Formula, Symmetry, Case, Functional, Remark, Result, lab value
SrScPt2Zn, I-4m2, "(100) surface, 8.3 Å film", HSE06 hybrid DFT, -, theoretical band gap 0.0 eV, -
C2SiZr4, #63, -, vdW-DF3-opt2, -, density of states within about 0.4 eV of the Fermi level 0.501 states/eV per atom, -
K4Na2AsBi, P-6m2, "Te substituting for As, 1 in 4", GGA-PBEsol, doubtful, net spin moment of the cell 0.235 μB; largest spin moment on one atom 0.007 μB, -
(010) GaO surface, #71, 9.9-Å-thick slab, GGA-PBEsol, -, ionization energy 5.4 eV, -
BaGe7P12, #148, -, revPBE0, -, theoretical band gap 2.3 eV, "band gap 1.6 eV (powder, diffuse reflectance)"
(101) Se4Ti5 surface, #87, 6.5-Å-thick slab, r²SCAN+D3(BJ)-ATM, -, theoretical band gap 0.0 eV, -
C3Ga2N3V8, #164, "Fe_Ga center, 16.7% Fe-doped", r2SCAN meta-GGA, doubtful, density of states within about 0.4 eV of the Fermi level 0.551 states/eV per atom; spin polarisation near the Fermi level 8.03 %; net spin moment of the cell 2.739 μB; largest spin moment on one atom 3.059 μB, -
(001) Ag6Au5Zn surface, #71, 12.0-Å-thick slab, HSE06 hybrid DFT, -, density of states within about 0.2 eV of the Fermi level 0.210 states/eV per atom, -
Fe2CoGe, F-43m, "Mo substituting for Ge, 1 in 8", GGA-PBEsol, -, density of states within about 0.4 eV of the Fermi level 0.655 states/eV per atom; spin polarisation near the Fermi level -6.39 %; largest spin moment on one atom 2.739 μB, -
BaPdInSn2, -, "(100) film, about 10 Å thick (on the ordered crystal's own axes), with Cd for the outermost In", GGA-PBEsol, doubtful, density of states within about 0.2 eV of the Fermi level 0.450 states/eV per atom, -
Ru5Rh, C2/m, "(001) surface, 8.5 Å film", GGA-PBEsol, -, density of states within about 0.2 eV of the Fermi level 1.232 states/eV per atom, -
(100) GeS2SiY4 surface, #119, 14.1-Å-thick slab, GGA-PBEsol, -, surface energy 0.8 J/m2, -
BaGaInPd, #160, -, SevenNet-l3i5 (machine-learned potential), -, volume 28 Å³/atom, -
HfGeTe, -, "(100) film, about 10 Å thick, with Sn for the outermost Ge", r2SCAN meta-GGA, -, work function 4.3 eV, -
Pb4Se3Sn2Te3, #12, -, r2SCAN meta-GGA, -, volume 31 Å³/atom, -
Au4Ge3Sr2Zn, #115, "C_i^× center, cell size N_atoms = 30", GAM, -, density of states within about 0.4 eV of the Fermi level 0.398 states/eV per atom, -
InAl2AsSb2, Imm2, -, GGA-PBEsol, -, longitudinal speed of sound in a polycrystal 4.455 km/s; transverse speed of sound in a polycrystal 2.468 km/s; elastic Debye temperature 267.8 K, -
SSeW, #187, -, HSE06 hybrid DFT, -, theoretical widest gap near the Fermi level 1.177 eV; theoretical gap between filled and empty levels 1.177 eV, "SSeW (P3m1): optical gap 1.9 eV (film, 1 layer, 0 K, photoluminescence)"
C2CsN5, #15, "B_C center (2-fold site), substitution level 1/8", GGA-PBEsol, -, net spin moment of the cell 1 μB; largest spin moment on one atom 0.322 μB, -
(100) GaNbZr surface, #139, 3.8-Å-thick slab, HSE06 hybrid DFT, -, density of states within about 0.2 eV of the Fermi level 1.025 states/eV per atom, -
Ir3Ti4, #2, "Vac_Ir^× center (site 3 of 3), 28-atom host supercell, Ti-rich regime", HSE06 hybrid DFT, doubtful: it includes the strain energy of another functional's geometry, formation energy 0.4 eV, -
(010) Lu2MgO6Ti surface, #14, 11.1-Å-thick slab, HSE06 hybrid DFT, -, mean distance to the nearest neighbour 1.981 Å; distance between the film's outermost nuclei 10.04 Å; shortest distance between two atoms 1.804 Å, -
Co2Sc3Zn3, #157, -, r2SCAN meta-GGA, -, density of states within about 0.4 eV of the Fermi level 0.777 states/eV per atom, -
(11-20) AgAu2RhSc4 surface, #166, 11.8-Å-thick slab, HSE06 hybrid DFT, -, theoretical band gap 0.0 eV, -
AsIrTe, -, "(010) thin film, thickness ≈ 12 Å", GW (G0W0 from PBE), -, theoretical smallest direct gap 1.129 eV, -
Cr3Al4, I4/mmm, -, HSE06 hybrid DFT, doubtful: it includes the strain energy of another functional's geometry, formation energy 0.2 eV/atom, -
TiAl2Cl8, C2/c, "neutral Al-on-Ti antisite, 44-atom cell", r²SCAN+D3(BJ), -, net spin moment of the cell 7 μB; largest spin moment on one atom 1.640 μB, -
(100) InIr2U2 surface, #127, 11.4-Å-thick slab, CHGNet 0.3.0 (machine-learned potential), -, surface energy 0.9 J/m2, -
Rh2PtNi, P4/mmm, "Ir substituting for Pt, 1 in 8", r2SCAN meta-GGA, -, density of states within about 0.4 eV of the Fermi level 1.111 states/eV per atom; net spin moment of the cell 18.11 μB; largest spin moment on one atom 1.020 μB, -
MoSn3Te10V, #8, -, GGA-PBEsol, -, formation energy -0.1 eV/atom, -
Pt2S3Se5Ti2, #6, -, optB86b-vdW, doubtful: it includes the strain energy of another functional's geometry, formation energy -0.8 eV/atom, -
CeRuSn, C2/m, -, r2SCAN meta-GGA, -, volume 23 Å³/atom, -